With HSE06, we obtain for a neutral Pt vacancy defect in AlMo3Nb3Pt (R3) (32-site supercell, all Δμ = 0 relative to the elemental phases) (remark: doubtful: it includes the strain energy of another functional's geometry) a formation energy of 4.67 eV.

With HSE06, we obtain for Al incorporated on the Ni sublattice in BiNiTe (Pmn21) (substituted fraction x = 1/8) a density of states within about 0.4 eV of the Fermi level of 0.373 states/eV per atom.

With r2SCAN, we obtain for a (010)-oriented surface of Ag4Se4Si (Cm) (t_film = 4.4 Å) a work function of 5.44 eV.

With r²SCAN+rVV10, we obtain for Co incorporated on the Ga sublattice in F6GaRb3 (P-1) (substituted fraction x = 1/4) (remark: doubtful) a calculated widest gap near the Fermi level of 1.336 eV.

With r2SCAN, we obtain for PdSc2Si2 (P4/mbm) a formation energy of -0.97 eV per atom.

With TASK, we obtain for L10 CoPt (P4/mmm) a density of states within about 0.4 eV of the Fermi level of 0.892 states/eV per atom, a spin polarisation near the Fermi level of -71.86 % and a largest spin moment on one atom of 2.242 μB. In experiments on it, the ordered moment is 1.7 μB (for Co, on a powder).

Calculations on a neutral Na interstitial in sodium hexafluorostannate (P42/mnm) (36 atoms/cell) with HSE06 yield a calculated widest gap near the Fermi level of 7.039 eV and a calculated gap between filled and empty levels of 0.000 eV.

With r2SCAN, we obtain for Cd4ZnS4Te (Cm) a lattice constant a of 7.224 Å, a lattice constant b of 4.171 Å and a lattice constant c of 17.39 Å.